Calculated properties

With DFT-r2SCAN, we obtain for RbAuTe [Pmma] a formation energy with respect to competing phases of -66 meV atom⁻¹.
With DFT-r2SCAN, we obtain for BaGe6 [Cmcm] a mean atomic volume of 23 Å3/atom. Experimentally, BaGe6 (Cmcm) has a volume of 22.73 Å³/atom (293 K, diffraction).
Calculations on BaRh3Cd2 [P6/mmm] with DFT-r2SCAN yield a volumetric mass density of 9.06 g/cm^3, a cohesive energy (E_coh) of 3.57 eV per atom and a D(EF) of 0.85 per eV per atom.
With DFT-r2SCAN, we obtain for NaSmGeS4 [P2_1] (remark: 4f levels left out) a calculated minimum vertical gap between the valence and conduction bands of 2.81 eV.
With DFT-r2SCAN, we obtain for hafnium dioxide [Pnma] a heat of formation of -3.8 eV per atom. As measured, HfO2 (phase not stated) has a formation enthalpy of -271.5 kcal/mol, or -3.924 eV/atom (298 K).
With DFT-r2SCAN, we obtain for BeThB2O6 [Pca2_1] (remark: without LO-TO splitting) a maximum zone-center phonon frequency (no LO-TO splitting) of 1179 cm^-1.
With DFT-r2SCAN, we obtain for Li2CoH4 [I4/mmm] a heat of formation of -0.3 eV per atom.
With DFT-r2SCAN, we obtain for wurtzite beryllia a high-frequency dielectric constant ε∞ of 2.95, a minimum optical vibrational frequency of 340 cm^-1, a highest optical phonon frequency for q → 0 including the nonanalytic term of 1112 cm^-1 and a 1/ε∞ − 1/ε_0 of 0.195. As measured, BeO (P63mc) has an electronic permittivity of 3 (wurtzite).
Calculations on Sn3TaS2 [R3m] (wavelength: 633, thickness: 10) with r2SCAN, from the optical spectrum yield a conduction-electron plasma energy of 5.80 eV.
With r2SCAN+rVV10, we obtain for Lu4Nb3VO16 [P1] a heat of formation of -3.4 eV per atom.
Calculations on PtIn [P6/mmm] with DFT-PBEsol yield an electrical resistivity due to phonon scattering at room temperature along the least resistive direction of 2.80 μΩ cm, a resistivity anisotropy ρ_max/ρ_min of 14.15, an electron-phonon resistivity at 77 K in the Ziman approximation of 1.47 μΩ cm, a phonon-limited (1/ρ)(dρ/dT) at room temperature of 0.35 % per K, a Drude transport lifetime τtr at room temperature of 21.3 fs and a Drude plasma frequency ωp from PBEsol of 5.59 eV.
With r2SCAN+rVV10, we obtain for CsSnSb [P2_12_12_1] a net magnetization of 0.0 μB/atom.